Compound, Symmetry, Case, Method, Remark, Result, observed
ordered Zr0.75Ti0.25O2, I-42m, -, MACE-MPA-0 (machine-learned potential), -, average volume per atom 12 Å³ per atom, -
WSSe, R3m, "sheet, number of layers: 2", HSE06@PBE, doubtful, valence band maximum below the vacuum level 5.8 eV, -
wurtzite HgTe, -, "(10-10) slab, t_film = 16.0 Å", r²SCAN+D4, -, computed bandgap 0.4 eV, "bulk HgTe (zincblende, F-43m): band gap 0.0 eV (298 K, zero-gap, direct)"
YB12, Fm-3m, "(001) slab, t_film = 3.7 Å", r2SCAN, doubtful: it includes the strain energy of another functional's geometry, γ_surf 3.7 J m⁻², -
AgBiAsI, R3m, "(11-20) slab, t_film = 12.5 Å", PBEsol, "doubtful: the cells may differ in a second way, such as a distortion that only some of them made, so their differences needn't come from the stated change", conduction band minimum below the vacuum level 4.2 eV, -
Fe5Co, P-3m1, "Cu substituting for Fe (site 3 of 3), under -0.8% of biaxial strain in the (0001) plane ({111} on the underlying cubic axes), 20% Cu", AM05, -, average DOS within approximately ±0.4 eV of the Fermi level 1.132 states/eV per atom; spin polarization near E_F -27.14 %; total spin magnetic moment of the cell 11.14 Bohr magnetons; highest spin moment of any atom 2.368 Bohr magnetons, -
Al12Sb3PAs8, Cm, -, PET-MAD-S 1.6 (machine-learned potential), -, isotropic shear modulus μ (Hill approximation) 36.99 GPa; E_VRH 92.75 GPa; maximum zone-centre phonon frequency ω_max of the modelled cell 392.6 cm⁻¹; mixing enthalpy with respect to Imm2 Al3PAs2 and Imm2 Al3SbAs2 8.391 meV per atom, -
ZrO2, Pca21, "(100) slab, t_film = 5.3 Å", HSE06@PBE, -, computed bandgap 5.7 eV, bulk ZrO2 (P21/c): band gap 5.5 eV
BiSbP2O8, Pm, -, SevenNet-l3i5 (machine-learned potential), -, average volume per atom 14 Å³ per atom, -
WSn2, P6222, "(0001) slab, t_film = 12.5 Å", r2SCAN, -, γ_surf 1.0 J m⁻², -
ordered Hf0.25Zr0.75N, P-6m2, "(11-20) slab, t_film = 4.7 Å", PBEsol, -, γ_surf 2.8 J m⁻², -
ordered PbSe0.75S0.25, Pm-3m, -, PBE0, -, computed widest band gap in the vicinity of the Fermi level 1.119 eV; computed energy of the lowest unoccupied state relative to the highest occupied state 1.119 eV, -